compound, symmetry, method, remark, calculated band gap [eV], lab value
orthorhombic CuZn(OH)2F2, "Fdd2, No. 43", HSE06, -, 3.9, -
Li2GeP2, I-42d, HSE06, -, 1.9, -
orthorhombic ordered Rb1.5Na0.5O, "Ibam, No. 72", HSE06, -, 2.4, -
cubic manganese(II) selenide, "P-43m, No. 215", HSE06, -, 2.7, "MnSe (NaCl type, Fm-3m): band gap 2.5 eV"
tetragonal HoAu2 intermetallic, "I4/mmm, No. 139", PBE, 4f levels left out, 0.0, -
hexagonal cesium potassium cadmium arsenide CsK2Cd3As3, "P-62m, No. 189", HSEsol, -, 0.4, -
orthorhombic beryllium carbonate, "Ama2, No. 40", r2SCAN, -, 6.6, -
orthorhombic tantalum oxynitride, "Pca2_1, No. 29", HSE06, -, 2.9, TaON (phase not stated): band gap 2.4 eV (approximate)
rhombohedral bismuth tin selenide Bi2SnSe4, "R-3m, No. 166", HSE06, -, 0.7, -
hexagonal Ti3O3(BO3), "P6_3/m, No. 176", PBE, -, 0.0, -
tetragonal TiVMn3 intermetallic, "P4/nmm, No. 129", r2SCAN, -, 0.0, -
monoclinic gallium(III) chloride, "C2/m, No. 12", HSE06, -, 5.6, -
GdPdAgIn, F-43m, r2SCAN, -, 0.0, -
monoclinic cesium beryllium oxide Cs2BeO2, "P2_1/c, No. 14", HSE06, -, 3.8, -
HfC, P-3m1, r2SCAN, -, 0.0, -
BaCO3, P4bm, HSE06, -, 5.4, -
trigonal lanthanum titanium tantalum oxide LaTiTaO6, "P312, No. 149", PBE, -, 3.5, -
rhombohedral hafnium tin selenide Hf5Sn2Se12, "R-3m, No. 166", HSE06, -, 0.3, -
orthorhombic potassium cadmium phosphide KCdP, "Pnma, No. 62", HSEsol, -, 1.1, -
trigonal Li2BaSrBi2 intermetallic, "P-3m1, No. 164", HSE06, -, 1.0, -
orthorhombic FePO3F, "Cmc2_1, No. 36", r2SCAN+U, -, 3.1, -
Li3CoS4, P-43m, r2SCAN+rVV10, -, 0.8, -
trigonal ytterbium tantalum oxide YbTa2O6, "P-31m, No. 162", HSE06, -, 1.3, -
c-boron nitride, -, vdW-DF-cx, -, 4.4, "band gap 6.4 eV (zincblende, 300 K, indirect)"
K2PdS6, P42/m, HSE06, -, 1.9, -
triclinic NiV2Te2O10, "P-1, No. 2", r2SCAN+U, -, 2.2, -
trigonal lead magnesium fluoride Pb2MgF6, "P-3m1, No. 164", r2SCAN+rVV10, -, 5.2, -
NaInSe2, I-42d, r2SCANh, -, 2.5, -
Pb3(PF6)F5, Amm2, HSE06, -, 6.4, -
tetragonal strontium copper oxychloride, "I4/mmm, No. 139", r2SCAN+rVV10, -, 0.6, "optical gap 2.0 eV (roughly, at the peak of the charge-transfer exciton, at an unstated temperature, from the optical absorption spectrum)"
monoclinic PdPoF4, "C2, No. 5", HSE06, -, 1.5, -
cubic LiNbIrIn intermetallic, "F-43m, No. 216", r2SCAN, -, 0.7, -